Benchmark for RbC2N3 (P21/c)

Volume: expt.: 16.72 Å³/atom (diffraction) | calculated: r²SCAN 16.88 Å³/atom